Formula; Symmetry; Case; Theory; Remark; Magnetization M [Bohr magnetons per atom]; measured
Fe3Co2Pt; P2/m; -; BLYP; -; 2.00; -
Fe2Co; Fmmm; -; DFT (LDA); -; 2.18; -
HfMoWTiO8; Pmmm; -; MS2; -; 0.26; -
FeSi2 (111) surface; Fm-3m; 12.4 Å thick layer; RPBE; doubtful; 0.00; -
HfVN2 (11-20) surface; P-6m2; 3.6 Å thick layer; DFT-PBEsol; -; 0.35; -
Fe3Ni2; -; thin (0001)-oriented layer, thickness ≈ 8 Å, indexed as {111} in the underlying cubic cell; DFT-PBE; -; 1.97; -
MnS2 (001) surface; Pa-3; 10.9 Å thick layer; WC; -; 0.64; -
CrFe3; Fm-3m; -; DFT-r2SCAN; doubtful; 1.43; -
Mo2Fe; -; thin (001)-oriented layer, film thickness ~13 Å, {110}-oriented with respect to the parent cubic axes, W in place of the outermost Mo; optB86b-vdW; -; 0.66; -
MgTiCu2; P4/mmm; -; DFT-PBE; -; 0.12; -
D03 Fe3Ga (110) surface; -; 4.0 Å thick layer; DFT-PBE; -; 1.94; -
MnCoFe4O8; F-43m; -; DFT-r2SCAN; -; 0.86; Co0.5Mn0.5Fe2O4 (Fd-3m): saturation moment per atom 0.53 μB (nanostructure, 4.2 K, VSM to 12 T)
VFe; Pm-3m; -; r2SCAN+rVV10; doubtful; 0.41; saturation moment per atom 0.41 μB (saturation magnetisation)
Mn2CdSi; P4/mmm; -; DFT (LDA); -; 1.07; -
MnAsS3; -; sheet; DFT-PBEsol; not the ground state; 0.40; -
1T-CrTe2; -; 2D form, N = 2 layers; vdW-DF; -; 0.83; -
CoCu; P-6m2; (11-20) surface, 6.2 Å film; DFT-PBE; -; 0.89; -
FeW3 (110) surface; Fm-3m; 6.5 Å thick layer; DFT-PBEsol; -; 0.37; -
Cr2SbTe; P-6m2; -; DFT-HSE06; -; 1.74; -
CdO; -; thin (110)-oriented layer, thickness ≈ 9 Å, Cu substituted for the outermost Cd; WC; -; 0.00; -
VSnSe4; P2/m; -; rev-vdW-DF2; -; 0.10; -
VCrO2Cl2; Pmm2; -; r2SCAN+rVV10; -; 0.83; -
FeRhGe; P-62m; -; DFT-PBEsol; -; 0.96; -
Sb2MnFeO6; R3; -; DFT-PBEsol; not the ground state; 0.70; -